- monoclinic ordered Mg0.25Zn0.75O (C2/m): rigid-ion Morse (force field) (remark: without LO-TO splitting) top zone-centre optical mode 715 1/cm
- Ga4AlSb5 (I-4m2): LDA (remark: without LO-TO splitting) top zone-centre optical mode 338 1/cm
- tetragonal IrRh (P4/mmm), (001) in-plane biaxial strain of -1.5%: PBE (remark: without LO-TO splitting) top zone-centre optical mode 210 1/cm
- wurtzite InP: LDA (remark: without LO-TO splitting) top zone-centre optical mode 336 1/cm; vs experiment: InP (zincblende, F-43m): highest zone-centre phonon = 308.2 cm⁻¹ (4.2 K, quoted from earlier work)
- tetragonal SrCaSn2O6 (P4/mmm): PBE (remark: without LO-TO splitting) top zone-centre optical mode 757 1/cm
- tetragonal TiNb2CN2 (I4mm): PET-OMat-S (machine-learned potential) (remark: without LO-TO splitting) top zone-centre optical mode 606 1/cm
- spinel Co3S4: PBEsol (remark: without LO-TO splitting) top zone-centre optical mode 441 1/cm; vs experiment: Co3S4 (cubic thiospinel, Fd-3m): highest zone-centre phonon = 389 cm⁻¹ (film, Raman spectroscopy)
- SnGe (P63mc), +1.2% uniaxial strain along [0001]: PBEsol (remark: without LO-TO splitting) top zone-centre optical mode 232 1/cm
- wurtzite ZnO (P6_3mc), -0.75% axial strain in the [11-20] direction: PBE+D3 (remark: without LO-TO splitting) top zone-centre optical mode 528 1/cm; vs experiment: ZnO (P63mc): highest zone-centre phonon = 552 cm⁻¹ (the silent B1 mode, at 10 K, by inelastic neutron scattering, on a single crystal)
- tetragonal NbAs (I4_1md), in the NbP lattice: PET-OMAD-S (machine-learned potential) (remark: without LO-TO splitting) top zone-centre optical mode 338 1/cm; vs experiment: unstrained NbAs (body-centred tetragonal, non-centrosymmetric (C4v), I41md): highest zone-centre phonon = 275 cm⁻¹ (single crystal, 300 K, Raman spectroscopy)
- cubic LiF (Fm-3m), +1.6% axial strain in the [001] direction: PBEsol (remark: without LO-TO splitting) top zone-centre optical mode 319 1/cm; vs experiment: unstrained LiF (Fm-3m): highest zone-centre phonon = 305.2 cm⁻¹
- SnC (P63mc): PET-OMat-S (machine-learned potential) (remark: without LO-TO splitting) top zone-centre optical mode 639 1/cm
- hexagonal La2O3: PBEsol (remark: without LO-TO splitting) top zone-centre optical mode 439 1/cm; vs experiment: highest zone-centre phonon = 408 cm⁻¹ (single crystal, Raman spectroscopy)
- trigonal Zr2GeO6 (P-3m1): PBE (remark: without LO-TO splitting) top zone-centre optical mode 578 1/cm
- GaZnAlO4 (R3m): PET-MAD-S 1.6 (machine-learned potential) (remark: without LO-TO splitting) top zone-centre optical mode 750 1/cm
- hexagonal TaB2 (P6/mmm), in the VB2 lattice: PET-OMAD-S (machine-learned potential) (remark: without LO-TO splitting) top zone-centre optical mode 965 1/cm